Simulation summary

[LDA] copper silver sulfide (Cmcm), at 15 GPa: volume = 13 Å³ per atom [observed: AgCuS (Cmcm) at ambient pressure: volume = 18.00 Å³/atom (diffraction)]
[r2SCAN+SOC] TiTa (Cmmm): volume = 18 Å³ per atom
[PBEsol] Ca₃In₂As₄ (Pnnm), -3% biaxial strain in the (010) plane: volume = 24 Å³ per atom
[PBEsol] NbW₂Si₆ (C222): volume = 14 Å³ per atom
[PBE] Ti₃MoCN (Imm2), +3% uniaxial strain along [010]: volume = 13 Å³ per atom
[PET-OMat-S (machine-learned potential)] Cd2Hg6S5Se3 (P3m1): volume = 28 Å³ per atom
[PET-MAD-S 1.6 (machine-learned potential)] Ba₂ZrTiO₆ (Fm3̄m): volume = 14 Å³ per atom
[PBEsol] Pt₂GeSi (P2₁/m), +1% biaxial strain in the (001) plane: volume = 16 Å³ per atom
[PBEsol] Ga₄SbP₃As₂ (Cm), -1% biaxial strain in the (001) plane: volume = 22 Å³ per atom
[PET-OMat-S (machine-learned potential)] GaAlN₂ (P3m1): volume = 11 Å³ per atom
[MACE-MPA-0 (machine-learned potential)] MgZnO₂ (P3m1), -1% biaxial strain in the (0001) plane: volume = 12 Å³ per atom
[PBEsol] Mo2CoNi (Pmmm): volume = 13 Å³ per atom
[PBEsol] Co2NiCu (R3m), +2.4% biaxial strain in the (10-10) plane: volume = 11 Å³ per atom
[PBEsol] BaGa2As2 (P21/c), -4.5% biaxial strain in the (010) plane: volume = 24 Å³ per atom [observed: unstrained BaGa2As2 (P21/c): volume = 25.62 Å³/atom (200 K, diffraction)]
[PBEsol] Ag2AsO3F (C2/c), -4.5% uniaxial strain along [100]: volume = 14 Å³ per atom
[PBE] Au₅Ag₂ (R3̄m), +1.5% biaxial strain in the (0001) plane: volume = 18 Å³ per atom
[EAM (force field)] hcp gold (P6₃/mmc), -1.6% biaxial strain in the (11-20) plane: volume = 17 Å³ per atom [observed: unstrained Au (P63/mmc): volume = 17.77 Å³/atom (diffraction)]
[PBE] HfZrMo₄ (F4̄3m), -2% uniaxial strain along [001]: volume = 18 Å³ per atom
[PET-OMat-S (machine-learned potential)] MnZrO₃ (R3̄), +0.8% uniaxial strain along [1-100]: volume = 13 Å³ per atom
[optB88-vdW] In₃Ga₂As₅ (I4̄m2), -1% biaxial strain in the (100) plane: volume = 27 Å³ per atom
[LDA] Mo₄SSeTe₆ (P3m1), -0.8% biaxial strain in the (0001) plane: volume = 22 Å³ per atom
[LDA] Ga₅AlSb₆ (P31m): volume = 28 Å³ per atom
[PBEsol] MnSn2 (I4/mcm): volume = 19 Å³ per atom [observed: volume = 19.94 Å³/atom (157 K, diffraction)]
[PBE+D3(BJ)] β-diantimony tritelluride (C2/m), at 2 GPa: volume = 29 Å³ per atom [observed: Sb2Te3 (R-3m) at ambient pressure: volume = 31.24 Å³/atom (diffraction)]